Within PBEsol, the TaAl12(0 0 1) surface [Im-3] (slab thickness = 3.8 Å) (remark: doubtful: it includes the strain energy of another functional's geometry) is found to have a γ_surf of 1.33 J/m2.
Within PBE, iron(III) sulfide [R-3c] is found to have a cell parameter a of 5.836 Å and a unit-cell edge length c of 14.01 Å.
Within PBE, the (100) surface of HgSO4 [Pmn21] (6.6 Å film) (remark: doubtful: it includes the strain energy of another functional's geometry) is found to have a γ_surf of 0.24 J/m2.
The (100) surface of SrPd2Ge2 [I4/mmm] (4.4 Å film) was studied in MACE-MPA-0 (machine-learned potential), where its γ_surf equals 0.79 J/m2.
Within WC, a (10-10) thin film of tantalum nitride (t ≈ 8 Å, outermost Ta atoms replaced with W) is found to have an E_vac − E_F of 4.60 eV.
Experiment gives Sb (amorphous) a band gap of 0.1 eV. rhombohedral antimony was studied in LDA (VWN), where its calculated VBM–CBM gap equals 0.00 eV.
Measurements on TaNi3 (Pmmn) find a volume of 12.34 Å³/atom (diffraction). TaNi3 [Pmmn] was studied in r2SCAN, where its average volume per atom equals 12.0 Å^3/atom.
Within PBEsol, a neutral native Pt interstitial in PtNiSi2 [Pmc2_1] (supercell of 32 atoms) is found to have a largest displacement of a host atom of 2.451 Å.
the distrontium cuprate(0 1 0) surface [Immm] (slab thickness = 6.0 Å) was studied in PBEsol, where its γ_surf equals 1.36 J/m2.
Within SCAN, TaTi3Si4 [Pmmm] (remark: doubtful: it includes the strain energy of another functional's geometry) is found to have a formation energy per atom of -0.45 eV atom⁻¹.
Within PBEsol, the palladium diselenide(1 0 0) surface [Pa-3] (slab thickness = 15.8 Å) is found to have a γ_surf of 0.37 J/m2.
the ZrSiC2(11-20) surface [P6_3mc] (slab thickness = 6.6 Å) was studied in PBE, where its electron affinity χ equals 2.77 eV.
Zr2SnSiO8 [I-4m2] was studied in PBE (remark: without LO-TO splitting), where its highest-frequency Γ mode without LO–TO splitting equals 901 cm⁻¹.
Within LAK, the In3PAsSb(1 0 0) surface [Imm2] (slab thickness = 8.7 Å) is found to have an electron affinity χ of 3.87 eV.
the TaWMo2(1 1 0) surface [Fm-3m] (slab thickness = 6.7 Å) was studied in r2SCAN+rVV10 (remark: doubtful), where its average DOS within approximately ±0.2 eV of the Fermi level equals 0.975 states/eV per atom.
A two-dimensional (2D) nanosheet of LiAuI4 [P2_1/c] (number of layers: 1) was studied in r2SCAN+D3(BJ), where its ionization energy equals 6.46 eV.
The (001) surface of CoPdSi2 [P21] (9.3 Å film) was studied in PBE, where its γ_surf equals 1.17 J/m2.
Within SCAN, InAlO3 [Cm] is found to have a calculated VBM–CBM gap of 2.58 eV.
the zinc-blende Si0.5Ge0.5(1 1 0) surface (3.9 Å thick hydrogen-passivated film) was studied in HSE06@PBE, where its electron affinity χ equals 2.53 eV.
La2Si3O9 [P6_3/m] was studied in LDA, where its formation energy per atom equals -3.46 eV atom⁻¹.
As measured, InSb (F-43m) has an electron affinity of 4.57 eV. The (10-10) surface of wurtzite InSb [P63mc] (8.0 Å film) was studied in PBE, where its electron affinity χ equals 3.67 eV.
Within PBE, the ordered Sc0.5In0.5N(1 1 0) surface [P4/mmm] (slab thickness = 9.1 Å) is found to have an ionization energy of 3.78 eV.
Within SevenNet-0 (machine-learned potential), the W2MoSiGe5(0 0 1) surface [C2] (slab thickness = 6.7 Å) is found to have a γ_surf of 0.87 J/m2.
Within PET-OMAD-S (machine-learned potential), a neutral S-site vacancy (site 2 of 8) in HfTiSn2S8 [P3m1] (36-atom cell, chemical potentials of the pure elements) (remark: doubtful: it includes the strain energy of another functional's geometry) is found to have a formation energy E_f of 1.53 eV.